Within PBEsol, Mg3Y2Lu (P4/mmm) is found to have a volume of 26.0 Å³ per atom.
Within r²SCAN, scheelite-type barium molybdate (+0.8% uniaxial strain along [100]) is found to have a volume of 16.8 Å³ per atom. As measured, unstrained BaMoO4 (I41/a) has a volume of 16.67 Å³/atom (298 K, diffraction).